rev-vdW-DF2 gives a sheet of 2H-WTe2 in P63/mmc (3 layers) (remark: doubtful) a hole mass (harmonic mean over directions) of 0.419 m_e.
GGA-PBEsol predicts that a (110) slab of stishovite (SiO2) in P4_2/mnm (film thickness 5.9 Å) has a surface energy of 1.0 J/m2. When SiO2 (phase not stated) is measured, the mean surface energy is 0.307 J/m² (silica).
HSE06@PBE predicts that a (10-10)-oriented Al5GaN6 surface in P31m (film thickness 14.1 Å) has a calculated smallest direct gap of 4.244 eV.
GGA-PBEsol predicts that TiVSi4 in P2_1/m (remark: doubtful: it includes the strain energy of another functional's geometry) has a formation energy of -0.5 eV/atom.
MACE-MPA-0 (machine-learned potential) predicts that an oxygen-for-nitrogen substitution (ON) (site 1 of 6) in InGa5N6 in P3m1 (1/18 substitution) has a substitution energy of -2.0 eV.
GGA-PBEsol predicts that a copper-for-nickel substitution (CuNi) in α-NiS in P6_3/mmc (5.56% Cu doping) has a density of states within about 0.4 eV of the Fermi level of 0.698 states/eV per atom.
GGA-PBEsol gives MgCd3Zn2S6 in C2 a mean distance from Cd to its 4 nearest neighbours of 2.513 Å and a mean distance from Mg to its 4 nearest neighbours of 2.436 Å.
GGA-PBE gives a (11-20)-oriented PtSeTe surface in P3m1 (film thickness 3.9 Å) (remark: doubtful: it includes the strain energy of another functional's geometry) a surface energy of 0.6 J/m2.
GGA-PBE predicts that a silicon-for-indium substitution (SiIn) (next to 3 P and 1 Sb) in In4PAsSb2 in R3m (biaxial ε_∥ = -0.5% on (0001), 25% Si) has a lattice constant a of 4.471 Å, a lattice constant c of 42.40 Å, a mean distance from the doped site to its 4 nearest neighbours of 2.611 Å and a change in volume per atom of -4.260 %.
DFT-LDA predicts that neutral antisite lead on the tellurium sublattice (PbTe) in PbCdTe2 in R-3m (28-site supercell, all Δμ = 0 relative to the elemental phases) has a formation energy of 1.4 eV.
MEAM (force field) predicts that a (0001)-oriented hcp Ni surface in P6_3/mmc (film thickness 8.2 Å) has a surface energy of 1.6 J/m2. In the lab, Ni (Fm-3m) shows a mean surface energy of 1.9 J/m² (solid-vapour, near melting point).
DFT-LDA predicts that C11b WSi2 has a lattice constant a of 3.187 Å, a lattice constant c of 7.779 Å, a density of 10.09 g/cm³, a mean distance to the nearest neighbour of 2.581 Å and a shortest distance between two atoms of 2.573 Å. As measured, it has a = 3.212, c = 7.88 Å (tetragonal) and a density of 9870 kg/m³ (C11b).
GGA-PBE gives a neutral germanium vacancy (VGe) (8-fold site) in MoGeSi in Pmn2_1 (24 atoms/cell) a mean outward shift of the defect site's first shell of neighbours of -0.066 Å and a largest shift of a host atom of 0.188 Å.
PBE+D3(BJ) gives a scandium-for-titanium substitution (ScTi) in TiMoS2Se2 in P-6m2 (1/4 substitution) a density of states within about 0.4 eV of the Fermi level of 0.209 states/eV per atom.
GGA-PBEsol predicts that HfMo2 in Fd-3m has a lattice constant a of 7.491 Å. In the lab, it shows a = 7.55 Å (diffraction).
r2SCAN+rVV10 predicts that Hg substituting for Al (site 2 of 3) in AlBN2 in Cm (1 in 9) has a largest spin moment on one atom of 0.248 μB.
rev-vdW-DF2 predicts that CuFeSe2 in P4/nmm has a lattice constant a of 3.644 Å and a lattice constant c of 11.23 Å.
GGA-PBE gives a neutral O vacancy in Ba2LaTaO6 in R-3 (40-atom cell, from the pure elements) (remark: doubtful: it includes the strain energy of another functional's geometry) a formation energy of 6.3 eV.
BLYP predicts that a carbon-for-oxygen substitution (CO) (next to 3 Mn) in Mn3BiO8 in R-3m (1/16 substitution) (remark: doubtful: the moment doesn't fit the electron count, so bands are partly filled on this k-mesh) has a calculated gap between filled and empty levels of 0.000 eV.
Buckingham (force field) gives a (110)-oriented rutile TiO2 surface in P4_2/mnm (film thickness 16.2 Å) a surface energy of 1.8 J/m2. Experiment gives TiO2 (rutile, P42/mnm) a mean surface energy of 2.2 J/m² (anhydrous surface).
r²SCAN predicts that ScNiSi in Pnma has a density of states within about 0.4 eV of the Fermi level of 0.451 states/eV per atom.
PET-MAD-S 1.6 (machine-learned potential) gives Pd4S in P-42_1c a formation energy of -0.2 eV/atom. As measured, it has a formation enthalpy of -69.036 kJ/mol (298 K).
GGA-PBEsol predicts that a (001) film of Ir (about 10 Å thick, with Ru for the outermost Ir) has a density of states within about 0.2 eV of the Fermi level of 1.169 states/eV per atom.
GGA-PBE predicts that a neutral palladium vacancy (VPd) in Co2PtPd in Cmmm (32 atoms/cell) has a density of states within about 0.4 eV of the Fermi level of 1.304 states/eV per atom, a spin polarisation near the Fermi level of -69.11 %, a net spin moment of the cell of 35.91 μB and a largest spin moment on one atom of 1.942 μB.
DFT-LDA predicts that the (100) surface of Ge5Si in Imm2 (8.1 Å film, hydrogen-capped) has a calculated smallest direct gap of 1.190 eV.
RPBE gives β-Si3N4 in P63/m a calculated widest gap near the Fermi level of 4.413 eV and a calculated gap between filled and empty levels of 4.413 eV. Measurements on Si3N4 (amorphous) find a band gap of 5.0 eV (approximate value).
DFT-LDA predicts that a (100)-oriented Ag5Cl3Br2 surface in Immm (film thickness 7.8 Å) has a calculated smallest direct gap of 0.787 eV.
r2SCAN+D3(BJ) predicts that the (100) surface of Al3P2As in I-4m2 (7.9 Å film) has an electron affinity of 4.3 eV.
revPBE gives a 2D sheet of ZrTiSe4 a work function of 5.2 eV.
HSE06@PBE gives InGaAlP3 in P3m1 a calculated widest gap near the Fermi level of 1.951 eV and a calculated gap between filled and empty levels of 1.951 eV.
HSE predicts that the (110) surface of rock-salt PbSe in Fm-3m (4.4 Å film) has an ionization potential of 5.2 eV.
r²SCAN predicts that a (100)-oriented PdAu surface in P4/nmm (film thickness 7.2 Å) has a work function of 5.0 eV.